[HSE06] MgMn2Cl6 (C2/m) (remark: not the ground state): largest local magnetic moment (spin contribution) = 4.612 Bohr magnetons
[PBEsol+U] monoclinic MgMnMo2O8 (P2), +1% isotropic strain within the (010) plane: largest local magnetic moment (spin contribution) = 4.561 Bohr magnetons
[r²SCAN] monoclinic Ca5MnSe6 (C2/m): largest local magnetic moment (spin contribution) = 4.499 Bohr magnetons
[PBEsol+U] rhombohedral YCr2AlO6 (R3), R3-type order, 100% pairs of dissimilar atoms: largest local magnetic moment (spin contribution) = 2.921 Bohr magnetons
[PBEsol+SOC] trigonal VSnS3Se (P3m1) (remark: doubtful: the run may have ended in a false, metastable or unconverged electronic or spin state): largest local magnetic moment (spin contribution) = 0.974 Bohr magnetons
[HSE06] trigonal TiReS4 (P-3m1), external pressure of 4 GPa: largest local magnetic moment (spin contribution) = 0.810 Bohr magnetons
[LC-ωPBE] monoclinic FeSbO4 (C2): largest local magnetic moment (spin contribution) = 4.161 Bohr magnetons
[LDA] wolframite-type NiMoO4 (P2/c): largest local magnetic moment (spin contribution) = 1.434 Bohr magnetons [lab value: NiMoO4 (C2/m): ordered moment = 1.45 μB (for Ni, 1.5 K, neutron powder diffraction)]
[LDA+U] tetragonal Cs2FeBrF6 (I4/mmm), in the ferromagnetic phase: largest local magnetic moment (spin contribution) = 3.905 Bohr magnetons
[HSE06] Na2OsCl6 (R-3), -0.5% biaxial strain in the (0001) plane: largest local magnetic moment (spin contribution) = 1.622 Bohr magnetons
[HSE06] MnSeO5 (C2/c): largest local magnetic moment (spin contribution) = 2.815 Bohr magnetons
[PBEsol] rhombohedral Mg5Mn2Se3Te4 (R3m): largest local magnetic moment (spin contribution) = 4.253 Bohr magnetons
[r²SCAN] EuAgTeF (P4/nmm): largest local magnetic moment (spin contribution) = 6.583 Bohr magnetons
[PBEsol] monoclinic KNaMnCl6 (C2), 120° spiral magnetic order: largest local magnetic moment (spin contribution) = 2.671 Bohr magnetons, ΔE vs. the calculation with initially parallel spins = -0.177 meV per Mn atom
[AM05] trigonal SrRuFeO6 (P-31c), -4.5% isotropic strain within the (0001) plane: largest local magnetic moment (spin contribution) = 1.880 Bohr magnetons
[r²SCAN] trigonal CoPtF6 (P-31c): largest local magnetic moment (spin contribution) = 2.678 Bohr magnetons
[mBEEF] RbCaVI2Cl4 (C2), spins ferromagnetic: largest local magnetic moment (spin contribution) = 1.962 Bohr magnetons
[PBEsol] H4MnAs3NS6 (R3), +2.25% biaxial strain in the (0001) plane: largest local magnetic moment (spin contribution) = 4.191 Bohr magnetons, strain energy per atom = 3.741 meV per atom, half-trace of the in-plane stress tensor (compression negative) = 1.494 GPa
[HSE06] tetragonal Ca2NiN2 (I4/mmm): largest local magnetic moment (spin contribution) = 1.248 Bohr magnetons
[r²SCAN] tetragonal RuTiTaO6 (P42nm), -1.5% isotropic strain within the (001) plane: largest local magnetic moment (spin contribution) = 0.821 Bohr magnetons, strain energy per atom = 5.597 meV per atom, half-trace of the in-plane stress tensor (compression negative) = -5.098 GPa
[r²SCAN] rhombohedral CsTmS2 (R-3m), +1% isotropic strain within the (0001) plane: largest local magnetic moment (spin contribution) = 1.834 Bohr magnetons
[HSE06] Hf3VRh4 (I4/mmm), on the lattice of Nb3VRh4 (remark: doubtful): largest local magnetic moment (spin contribution) = 2.422 Bohr magnetons
[r²SCAN] triclinic C12H8Br2CuN4 (P-1): largest local magnetic moment (spin contribution) = 0.567 Bohr magnetons
[PBEsol+U] trigonal RbCrSe2O8 (P-3), parallel spin alignment: largest local magnetic moment (spin contribution) = 2.443 Bohr magnetons
[BEEF-vdW] trigonal AcMnTeO6 (P312): largest local magnetic moment (spin contribution) = 2.293 Bohr magnetons
[HSE06] cubic Cu2MnSn (Fm-3m), ↑↑↓↓ spin order: largest local magnetic moment (spin contribution) = 4.168 Bohr magnetons [lab value: Cu2MnSn (Heusler, Fm-3m): ordered moment = 4.1 μB (for Mn)]
[r²SCAN] double perovskite La2ZnIrO6, external pressure of 2.5 GPa: largest local magnetic moment (spin contribution) = 0.638 Bohr magnetons [lab value: La2ZnIrO6 (monoclinic double perovskite, P21/c) at ambient pressure: ordered moment = 0.87 μB (for Ir, 1.8 K, neutron powder diffraction)]
[PBEsol] trigonal Na2MnF6 (P-31m), AFM stacking of FM (0001) layers: largest local magnetic moment (spin contribution) = 2.487 Bohr magnetons, total energy relative to the ferromagnetically initialized calculation = -0.87 meV per Mn atom
[MS0] monoclinic K4NiO4 (C2/m), in the ferromagnetic phase: largest local magnetic moment (spin contribution) = 0.967 Bohr magnetons
[PBEsol+U] fluorite AmO2: largest local magnetic moment (spin contribution) = 5.713 Bohr magnetons
[HSE06] Pb2NiF6 (P-3m1), on the lattice of Ba2NiF6: largest local magnetic moment (spin contribution) = 1.786 Bohr magnetons
[PBEsol] tetragonal SrMnBi2 (I-4m2), external pressure of 1.5 GPa: largest local magnetic moment (spin contribution) = 3.664 Bohr magnetons [lab value: SrMnBi2 (I4/mmm): ordered moment = 3.75 μB (for Mn, at 10 K, by neutron diffraction, on a single crystal)]